Calculated properties

β-indium monoselenide | LDA (remark: without LO-TO splitting) | highest optical phonon frequency at Γ 232 1/cm [observed: highest zone-centre phonon = 227 cm⁻¹ (micro-Raman at room temperature)]
In3P2As (Cm), Cm order with 44% unlike pairs | r2SCAN | total energy with respect to the Cm configuration with 50% unlike-atom pairs 1.599 meV atom⁻¹